First-principles data

[DFT-HSE06] Al₂Ga₃In₂N₇ (R3m, rhombohedral): calculated smallest direct gap = 1.747 eV
[HSE12s] BiGaIr₂Nb₂ (I4̄2d, tetragonal): calculated smallest direct gap = 1.124 eV, hole mass (harmonic mean over directions) = 0.550 m_e, shear modulus (Hill average) = 77.65 GPa, Young's modulus (Hill average) = 205.0 GPa, elastic constant C11 = 282.5 GPa, elastic constant C12 = 146.5 GPa
[DFT-HSE06] AlGaO3 (C2/c), +1.6% biaxial strain in the (001) plane, other dimensions held: calculated smallest direct gap = 4.804 eV; vs measured: AlGaO3 (alloy, R-3c): band gap = 6.45 eV (film, XPS energy-loss onset)
[vdW-DF2] Ag₃AsCd₂O₆ (C2/m, monoclinic), +2.4% shear strain between [010] and [100] (remark: doubtful: the gap is so narrow that the bands may be crossed or inverted): calculated smallest direct gap = 0.166 eV
[DFT-HSE06] Ba₃SSe₂ (P3̄m1, trigonal), +2% biaxial strain in the (11-20) plane: calculated smallest direct gap = 3.080 eV, energy relative to the unstrained cell = 6.261 meV/atom, mean in-plane stress, positive in tension = 1.437 GPa
[TM] AlIn2Ga2N5 (Immm): calculated smallest direct gap = 1.117 eV
[DFT-r2SCAN] CaCl₆CsSb (P312, trigonal), +0.5% biaxial strain in the (0001) plane: calculated smallest direct gap = 3.892 eV
[DFT-HSE06] As₆Ga₇Sb (R3m, rhombohedral), +3% biaxial strain in the (0001) plane: calculated smallest direct gap = 0.317 eV
[DFT-HSE06] carbon diselenide (Cmce, orthorhombic), at 3 GPa: calculated smallest direct gap = 2.103 eV
[DFT-r2SCAN] SnGeO4 (I-4): calculated smallest direct gap = 3.638 eV
[PBE0@PBE] S₂SeTeW₂ (P3m1, trigonal), -2% biaxial strain in the (0001) plane: calculated smallest direct gap = 2.635 eV
[HSE06+D3(BJ)] SSeTi (P4̄m2, tetragonal): calculated smallest direct gap = 1.991 eV